DFT results

We ran r2SCAN+SOC on SnFe3Ge2 (P6/mmm, No. 191) and found that its magnetization M is 1.10 Bohr magnetons per atom.

We ran DFT-HSE06 on xenotime-type lutetium phosphate (at 8 GPa) and found that its calculated E_gap is 8.41 eV. In the lab, LuPO4 (I41/amd) at ambient pressure shows an optical gap of 8.6 eV (host exciton creation energy).

We ran DFT-PBEsol on CaLaPTe (R3m, No. 160) (on the lattice of CaLaAsTe) (remark: without LO-TO splitting) and found that its top zone-centre optical mode is 223 1/cm.

When MgRh3In2 (P-3m1) is calculated with DFT-r2SCAN, the lattice parameter along the a axis is 4.481 angstrom, the unit-cell parameter c is 5.474 angstrom, the density is 9.813 g/cc and the average nearest-neighbor distance ⟨d_NN⟩ is 2.717 angstrom.

When Al3In3P4As2 (P3m1, No. 156) is calculated with DFT-PBEsol (remark: doubtful), the average high-frequency dielectric constant is 10.36 and the direction-averaged n(0) is 3.218.

When PoTeCl2 (C2/m) is calculated with r2SCAN+D3(BJ), the density is 5.731 g/cc, the average nearest-neighbor distance ⟨d_NN⟩ is 2.745 angstrom, the lattice parameter along the a axis is 13.41 angstrom, the lattice constant b is 4.158 angstrom, the unit-cell parameter c is 10.38 angstrom and the angle β between the conventional lattice vectors a and c is 125.3 degrees.

When Sr2LuWO6 (C2/m) (+2.25% shear strain between [100] and [010]) is calculated with DFT-r2SCAN, the average DOS within approximately ±0.2 eV of the Fermi level is 0.354 states/eV per atom, the total energy per atom referenced to zero strain is 0.983 meV atom⁻¹ and the τ is 1.089 GPa.

We ran r2SCAN+SOC on CsAgAlF6 (C2) and found that its enthalpy of formation is -2.80 eV atom⁻¹.

We ran SevenNet-0 (machine-learned potential) on Ga2Si2O7 (C2/m, No. 12) and found that its volume per atom is 10.8 Å3/atom.

When W3MoS3Se5 (P3m1, No. 156) is calculated with r2SCAN+D3(BJ), the volume per atom is 19.5 Å3/atom.

We ran MS0 on In3Ga3SSe5 (Cm, No. 8) and found that its harmonic mean of the directional hole effective masses is 0.321 m_e.

When BeAg2SnTe4 (I-4, No. 82) is calculated with DFT-r2SCAN, the calculated E_gap is 0.68 eV.

When NaCa2PO (P4/mmm, No. 123) is calculated with B3PW91, the calculated E_gap is 2.27 eV.

We ran WC on K2TiRuO6 (Fm-3m, No. 225) and found that its average DOS within approximately ±0.2 eV of the Fermi level is 0.443 states/eV per atom.

We ran PET-OMat-S (machine-learned potential) on Y4As3Sb (Cmmm, No. 65) and found that its bulk elastic modulus is 70 GPa.

We ran PET-OMAD-S (machine-learned potential) on Sn4Ge3PbSi2 (R3m, No. 160) and found that its elastic stiffness c44 is 19.95 GPa, its highest zone-center phonon frequency of the computed cell is 321.6 1/cm, its energy relative to the composition-weighted average of Sn4Ge3Si3 and Sn4Ge3Pb3 in their R3m forms is 36.02 meV atom⁻¹, its Hill-averaged Poisson ratio is 0.306, its longitudinal acoustic velocity (polycrystalline average) is 3.779 km/s and its transverse elastic wave velocity in the polycrystal is 1.999 km/s.

We ran DFT-PBEsol on RbCsO6 (Cmmm) (remark: without LO-TO splitting) and found that its top zone-centre optical mode is 1340 1/cm.

When tantalum diboride (TaB2) (Pmmn, No. 59) is calculated with DFT-PBEsol, the enthalpy of formation is -0.32 eV atom⁻¹. In the lab, TaB2 (hexagonal, P6/mmm) shows a formation enthalpy of -0.7227 eV/atom (298 K).

When KNbO2 (R3m) is calculated with DFT-PBEsol, the elastic stiffness c13 is 48.50 GPa, the elastic stiffness c33 is 311.6 GPa, the elastic stiffness c44 is 61.03 GPa, the Hill-averaged Poisson ratio is 0.249, the longitudinal acoustic velocity (polycrystalline average) is 7.049 km/s and the transverse elastic wave velocity in the polycrystal is 4.076 km/s.

We ran rSCAN on half-Heusler HfPtGe (F-43m) (+3.6% uniaxial strain along [001]) and found that its total energy per atom referenced to zero strain is 9.380 meV atom⁻¹ and its uniaxial stress (+ tensile, − compressive) is 4.338 GPa.

When SrCuPtGa2 (I-4m2, No. 119) is calculated with PET-OMat-S (machine-learned potential), the lowest zone-center optical phonon frequency (negative if imaginary) is 16.84 1/cm.

We ran DFT-r2SCAN on MgRh2ZnGa2 (P-3m1) and found that its enthalpy of formation is -0.50 eV atom⁻¹.

We ran PET-OMAD-S (machine-learned potential) on Rb3I2Cl (Cmcm, No. 63) and found that its bulk elastic modulus is 11 GPa.

We ran r2SCAN+D4 on NaCuC2 (P4/mmm, No. 123) (+1% biaxial strain in the (110) plane) and found that its calculated E_gap is 1.04 eV.